formula, space group, system, method, result, experiment
BaMgTa2O6, Fm-3m, "wavelength: 633, thickness: 200", "PBEsol, from the optical spectrum", plasma energy of the free electrons 5.07 eV, -
Zr3O, P6322, -, r²SCAN+rVV10, highest plasma frequency 3.25 eV; ratio of the highest to the middle plasma frequency 1.7, -
Pd3Bi2S2, C2/m, -, "r²SCAN, from the Fermi surface", mean plasma frequency 3.58 eV, -
RhYSi, "Pnma, orthorhombic", -, DFT (r2SCAN), volume 18 Å³ per atom, -
PtZr2, "Fd-3m, cubic", -, DFT (r2SCAN), formation energy -0.8 eV per atom, -
NbBaKO4, "P4/nmm, tetragonal", -, DD-r²SCANH with spin-orbit coupling, excess of the least direct gap over the band gap by DD-r2SCANH 0.15 eV, -
ZnAuCuTi, "F-43m, cubic", -, DFT-PBEsol, logarithmic mean energy of the phonons that couple 5.8 meV; London penetration depth without defects 66 nm; coherence length without defects 918 nm; product of λ and the phonons' mean square energy 76 meV²; thermodynamic critical field at 0 K 4 mT, -
KCdAs, P4/nmm, -, r²SCAN+rVV10, density 4.65 g/cm³; energy above competing phases -116 meV/atom; cohesive energy 2.33 eV/atom, -
NaK3O, "P63/mmc, hexagonal", -, r²SCAN+rVV10, magnetic moment 0.0 μB per atom, -
Nb2CN, "P4/mmm, tetragonal", -, DFT (r2SCAN), magnetic moment 0.0 μB per atom, -
Cu2ZnSnS4, I-4, -, DFT (r2SCAN), computed Kane energy of the transition across the least direct gap 1.16 eV, -
Bi2NiTiO6, P21/c, -, r²SCAN+U, formation energy -1.9 eV per atom, -
AlTaO4, Pbcn, "temperature: 300, grain: 10", DFT-PBEsol, lattice thermal conductivity along c at 300 K by the Boltzmann equation in PBEsol 12.05 W/(m K), "AlTaO4 (C2/m): thermal conductivity = 3.9 W/(m K) (polycrystal, 94.5% dense, 298 K, laser flash with DSC heat capacity)"
Ni2SrGeSi, "I4mm, tetragonal", -, "phonons alone in PBEsol, at 300 K", mean free path of electrons at 300 K 4.4 nm, -
MoTl4O5, "I4, tetragonal", -, DD-r²SCANH with spin-orbit coupling, excess of the least direct gap over the band gap by DD-r2SCANH 0.04 eV, -
Sr2CdN2, I4/mmm, -, r²SCAN+rVV10, computed band gap 0.6 eV, -
NH4Cl3, "P-42m, tetragonal", -, optB86b-vdW, magnetic moment 0.0 μB per atom, -
K3V(O2)4, I-42m, -, r²SCAN+rVV10, volume 14 Å³ per atom, -
AuKCs, "Pnma, orthorhombic", -, DFT (LDA), formation energy -0.2 eV per atom, -
BiRhLi, "F-43m, cubic", -, DFT (r2SCAN), magnetic moment 0.0 μB per atom, -
TlBaH, "Cmcm, orthorhombic", -, DFT (r2SCAN), density 6.66 g/cm³; energy above competing phases 83 meV/atom; cohesive energy 2.64 eV/atom; states at Fermi level 0.39 per eV per atom, -
LiIr2Be, P-6m2, -, DFT (r2SCAN), magnetic moment 0.0 μB per atom, -
CuNaO2, "Cmcm, orthorhombic", -, DFT (r2SCAN), formation energy -1.1 eV per atom, -
Zr3Te4S2, "P3m1, trigonal", -, r²SCAN+D4, formation energy -1.3 eV per atom, -